DFT results

rev-vdW-DF2 predicts that ruthenium indium fluoride (RuInF₆) (R3̄m, No. 166) (remark: not the ground state) has a largest spin moment on one atom of 1.998 μB.
Measurements on Ni2SiO4 (Pnma) find an ordered moment of 2.08 μB (for Ni, 2 K, neutron powder diffraction). TPSS predicts that γ-Ni₂SiO₄ has a largest spin moment on one atom of 0.000 μB.
r2SCAN gives Mg5CrNi2O8 (P4/mmm) (remark: doubtful: two programs disagree under PBEsol) a largest spin moment on one atom of 3.098 μB.
mBEEF gives CuMnGaS3 (P1) (spins up-up-down-down) a largest spin moment on one atom of 4.354 μB and an energy relative to the parallel start of -4.554 meV per Mn atom.
M06-SX predicts that chromium indium telluride (CrInTe₄) (P2/m, No. 10) has a largest spin moment on one atom of 3.367 μB.
HSE06 predicts that Mn2CoAl (F-43m) (+1.5% biaxial strain in the (110) plane) has a largest spin moment on one atom of 3.751 μB.
PBEsol+SOC gives thallium praseodymium sulfide (TlPrS₂) (R3̄m, No. 166) a largest spin moment on one atom of 1.845 μB and a largest orbital moment on one atom, in size of 1.949 μB.
In experiments on unstrained UAu2 (P6/mmm), the ordered moment is 1 μB (for U, 2 K, magnetometry and neutron diffraction). PBEsol gives UAu2 (Cmmm) (+3% biaxial strain in the (001) plane) (remark: doubtful: the result may have an error that comes from the set-up or the analysis) a largest spin moment on one atom of 2.238 μB.
PBEsol+SOC gives Ba1 Gd1 I1 O6 (P312, No. 149) a largest spin moment on one atom of 6.724 μB and a largest orbital moment on one atom, in size of 0.019 μB.
LDA+U gives O7 P1 V3 (R3m, No. 160) (120° spin structure) a largest spin moment on one atom of 1.421 μB and an energy relative to the parallel start of 38.85 meV per V atom.
r2SCAN+rVV10 predicts that manganese chloride (MnCl₃) (R3̄, No. 148) has a largest spin moment on one atom of 3.883 μB.
In experiments on Fe (γ, Fm-3m), the ordered moment is 0.7 μB (for Fe, neutron diffraction). PBEsol+SOC predicts that Fe (Fm3̄m, No. 225) (remark: doubtful) has a largest spin moment on one atom of 0.415 μB.
SCAN predicts that vanadium hafnium niobium oxide (VHf₂NbO₈) (Cmm2, No. 35) has a largest spin moment on one atom of 1.810 μB.
HSE06 predicts that gallium cobalt fluoride (GaCoF₆) (R3̄, No. 148) (under uniaxial strain of +1.5% in the [0001] direction, other dimensions fixed) has a largest spin moment on one atom of 3.344 μB.
AK13 gives FrKMnF5 (Pmmm) (+1.8% shear strain between [001] and [100]) a largest spin moment on one atom of 3.788 μB.
HSE06 predicts that Cl4 La3 Nd1 Te4 (Fmm2, No. 42) has a largest spin moment on one atom of 2.879 μB.
HSE12 predicts that neptunium nickel germanide (NpNi₂Ge₂) (P4/mmm, No. 123) (ε_[001] = +1.5%, uniaxial) has a largest spin moment on one atom of 3.157 μB.
DD-r2SCANH predicts that C₁₄H₂₄N₂NiO₁₅P₄ (C2/c, No. 15) (at 1 GPa) has a largest spin moment on one atom of 1.802 μB.
HSE06 predicts that As1 Mn1 O1 Rh1 (Pmmn, No. 59) (up-up-down-down spin configuration) has a largest spin moment on one atom of 4.288 μB.
PBEsol gives barium manganese selenide (Ba₂MnSe₄) (Fmmm, No. 69) (under uniaxial strain of -3% in the [100] direction, other dimensions fixed) (remark: not the ground state) a largest spin moment on one atom of 2.860 μB, an energy relative to the unstrained cell of 6.088 meV/atom and a uniaxial stress, positive in tension of -2.657 GPa.
r2SCAN gives magnesium cobalt oxide (MgCoO₂) (Pmmm, No. 47) a largest spin moment on one atom of 2.532 μB.
PBEsol gives Cu2 Mn1 S3 Se1 Si1 (Cm, No. 8) (at 2.5 GPa) a largest spin moment on one atom of 4.075 μB.
LDA+U gives manganese technetium fluoride (MnTcF₆) (Fm3̄m, No. 225) (FM spin arrangement) a largest spin moment on one atom of 4.214 μB.
In experiments on NaNiF3 (orthorhombic, Pnma), the ordered moment is 2 μB (for Ni, 4.2 K). r2SCAN gives sodium nickel fluoride (NaNiF₃) (Pm3̄m, No. 221) a largest spin moment on one atom of 1.688 μB.